Compound, Symmetry, System, Functional, Remark, Result, lab value
CsRb2ReO4, "I-4, #82", "(001) plane strained biaxially by +2.4%, remaining dimensions unchanged", MACE-MPA-0+D3(BJ) (machine-learned potential), -, energy relative to the unstrained structure 7.014 meV per atom; average in-plane stress (σ_xx + σ_yy)/2 (tensile > 0) 1.959 GPa, -
Ni4Au, "R-3m, #166", pressure: 2 GPa, EAM (force field), without LO-TO splitting, highest-frequency Γ mode without LO–TO splitting 296 cm^-1, -
Cs2PbBr4, "C2/m, #12", "(010) biaxial strain, ε = +2%", r²SCAN, -, average volume per atom 41 A^3/atom, -
AgAlS2, "Pna21, #33", pressure: 4 GPa, PBEsol, -, static relative permittivity 8, -
B20 RuGe, "P213, #198", "(111) plane strained biaxially by +2.25%, remaining dimensions unchanged", B3PW91, doubtful, theoretical bandgap energy 1.0 eV, "unstrained RuGe (B20 cubic, P213): band gap = 0.15 eV (ceramic, electrical resistivity)"
Mg5CdTe6, "Pm, #6", -, HSE06, -, average volume per atom 34 A^3/atom, -
TiSi2C3, "P3m1, #156", -, r²SCAN, -, average volume per atom 11 A^3/atom, -
HfZrVN3, P3m1, -, HSEsol, not the ground state; doubtful, theoretical bandgap energy 0.0 eV, -
RhCuAl2, "P63mc, #186", -, MACE-MPA-0 (machine-learned potential), -, bulk modulus 141 GPa, -
SrSnF6, "P312, #149", under +3.6% shear between [11-20] and [1-100], PBEsol, without LO-TO splitting, highest-frequency Γ mode without LO–TO splitting 570 cm^-1, -
RuSbAs, "P21/c, #14", -, HSE06, -, theoretical bandgap energy 0.0 eV, -
TaV2Pd9, "P-3m1, #164", -, AM05, doubtful: it includes the strain energy of another functional's geometry, E_f -0.3 eV per atom, -
Ta3NbRu4, Imm2, -, r²SCAN, -, D(E) averaged from about 0.4 eV below to about 0.4 eV above E_F 0.807 states/eV per atom; ω_max(Γ) of the simulation cell 236.8 cm^-1; energy relative to the composition-weighted average of TaRu and NbRu in their Cmmm forms 0.337 meV per atom, -
KPdO6Br, "P312, #149", -, GW (G₀W₀@HSE06), -, theoretical bandgap energy 4.1 eV, -
CdPb2S3, "Immm, #71", "(001) biaxial strain, ε = +1.6%", evGW0@r²SCAN, -, theoretical direct band gap 1.800 eV, -
CsKAg2ZrS4, "P2, #3", -, PBEsol, -, bulk modulus 26 GPa, -
WMo2VC4, "Pmm2, #25", -, HSE12s, -, D(E) averaged from about 0.2 eV below to about 0.2 eV above E_F 0.363 states/eV per atom, -
NaGaIn2F6, "R-3m, #166", -, LDA, -, theoretical bandgap energy 2.9 eV, -
KRb3Cl4F4, Amm2, -, PBEsol, -, effective mass of electrons 1.45 mₑ, -
BaSrSn, "F-43m, #216", -, vdW-DF2, -, shear modulus (VRH average) 11.17 GPa; Young's modulus E in the Hill approximation 28.45 GPa; elastic stiffness constant C11 42.08 GPa; elastic stiffness constant C12 10.37 GPa; elastic stiffness constant C44 8.81 GPa, -
Mg3HgTe4, "P-43m, #215", -, PET-OMat-S+D3(BJ) (machine-learned potential), -, average volume per atom 34 A^3/atom, -
Ba4Zn2Bi3P, "Cm, #8", -, MACE-MPA-0 (machine-learned potential), without LO-TO splitting, highest-frequency Γ mode without LO–TO splitting 215 cm^-1, -
Y6AlSnC2, "Fm-3m, #225", -, WC, -, D(E) averaged from about 0.2 eV below to about 0.2 eV above E_F 0.301 states/eV per atom, -
PbCd3Se2Te2, "Amm2, #38", -, PBEsol, -, hole effective mass (harmonic mean over directions) 0.592 mₑ; shear modulus (VRH average) 12.93 GPa; Young's modulus E in the Hill approximation 34.94 GPa; Poisson's ratio (Voigt–Reuss–Hill average) 0.351; longitudinal acoustic velocity (polycrystalline average) 2.991 km/s, -
LaNi2PC, "Cmcm, #63", with the lattice vectors of LaNi2PN, HISS+SOC, -, theoretical bandgap energy 0.0 eV, -
Ga7NAs6, "R3m, #160", -, PET-OMat-S (machine-learned potential), -, lowest optical phonon frequency at Γ (imaginary shown as negative) 31.59 cm^-1, -
TaRh2, "P63/mmc, #194", -, HSE06, -, E_f -0.7 eV per atom, -
LuB2C2, I4/mcm, -, OFR2, -, D(E) averaged from about 0.2 eV below to about 0.2 eV above E_F 0.163 states/eV per atom, -
V4NiGaC2, "P-6m2, #187", -, MACE-MPA-0 (machine-learned potential), without LO-TO splitting, highest-frequency Γ mode without LO–TO splitting 511 cm^-1, -
Al3Ni2, "Immm, #71", -, r²SCAN, -, E_f -0.4 eV per atom, Al3Ni2 (P-3m1): formation enthalpy = -282.42 kJ/mol (298 K)
In5P4Sb, "Cm, #8", -, LDA, -, E_f -0.2 eV per atom, -
AlB2-type CrB2, -, under +2.25% shear between [1-100] and [11-20], HSE06, -, net magnetic moment μ 0.8 Bohr magnetons per atom, -